Calculated properties

RbAuIn2 (Cmcm, #63) by r2SCAN+rVV10 => formation energy from the elements -0.3 eV atom⁻¹
ZnAlGeN3 (I-42d, #122) by r2SCAN => formation energy from the elements -0.8 eV atom⁻¹
CuAl3O5 (P21/m, #11) by r2SCAN => formation energy from the elements -2.8 eV atom⁻¹
ScRu3Ge (P21/m, #11) by r2SCAN => formation energy from the elements -0.3 eV atom⁻¹
GaTiSbO6 (Pbcn, #60) by r2SCAN+rVV10 => formation energy from the elements -2.4 eV atom⁻¹
ScZrMn3Co (Cmc21, #36) by r2SCAN => formation energy from the elements -0.2 eV atom⁻¹
PtSiSb2 (Pbcn) by r2SCAN+rVV10 => formation energy from the elements -0.4 eV atom⁻¹
LaSc3Si3 (Cc, #9) by r2SCAN => formation energy from the elements -0.8 eV atom⁻¹
CoGaNbS4 (P2/m, #10) by r2SCAN+rVV10 => formation energy from the elements -0.9 eV atom⁻¹
SrC2 (strontium dicarbide) (Pa-3, #205) by r2SCAN+rVV10 => formation energy from the elements -0.1 eV atom⁻¹; vs measured: SrC2 (I4/mmm): formation enthalpy = -18 kcal/mol (298 K)
antiperovskite Fe3PtN by r2SCAN => formation energy from the elements -0.2 eV atom⁻¹
Sc3Se3S (Cm, #8) by r2SCAN+rVV10 => formation energy from the elements -2.0 eV atom⁻¹
RhPdZn2 (P4/mmm, #123) by r2SCAN => formation energy from the elements -0.6 eV atom⁻¹
Ba2TaO5 (P21, #4) by r2SCAN => formation energy from the elements -3.0 eV atom⁻¹
PtRh2Se5 (C2/m, #12) by r2SCAN+rVV10 => formation energy from the elements -0.5 eV atom⁻¹
La4O5 (R-3m) by r2SCAN => formation energy from the elements -3.3 eV atom⁻¹
Ga3AlO6 (Cm, #8) by r2SCAN => formation energy from the elements -2.4 eV atom⁻¹
AcNiO3 (Pm-3m, #221) by r2SCAN => formation energy from the elements -2.5 eV atom⁻¹
Mg2ZrCr (P21/m, #11) by r2SCAN => formation energy from the elements 0.1 eV atom⁻¹
HgCd2BeTe4 (Pmn21, #31) by r2SCAN+rVV10 => formation energy from the elements -0.4 eV atom⁻¹
SmPtGeBr7 (P21/m, #11) by r2SCAN+rVV10 => formation energy from the elements -1.2 eV atom⁻¹
Mn2GaSi (P-31m) by r2SCAN => formation energy from the elements -0.2 eV atom⁻¹
Pb2ZrO5 (P21/c, #14) by r2SCAN+rVV10 => formation energy from the elements -2.1 eV atom⁻¹
TlAgSe (Pnma, #62) by r2SCAN => formation energy from the elements -0.3 eV atom⁻¹; vs measured: formation enthalpy = -74.3 kJ/mol, or -0.2567 eV/atom (298 K, EMF)
CrTa11N12 (P-62m, #189) by r2SCAN => formation energy from the elements -1.3 eV atom⁻¹
bixbyite indium(III) oxide, NM calculation by r2SCAN+rVV10 => formation energy from the elements -1.9 eV atom⁻¹; vs measured: In2O3 (Ia-3): formation enthalpy = -907.1 kJ/mol (298 K)
beta-boron suboxide by r2SCAN => formation energy from the elements -0.8 eV atom⁻¹
ScFeRu2B2 (P-6m2) by r2SCAN => formation energy from the elements 0.0 eV atom⁻¹
Ti5W3In2 (Pmmm) by r2SCAN => formation energy from the elements -0.1 eV atom⁻¹
Sn3O5Te (P2/m, #10) by r2SCAN+rVV10 => formation energy from the elements -1.6 eV atom⁻¹
TiSb2O7 (Pnma, #62), NM calculation by r2SCAN+rVV10 => formation energy from the elements -2.0 eV atom⁻¹
In4C3PH11F12 (Cm) by r2SCAN => formation energy from the elements -1.5 eV atom⁻¹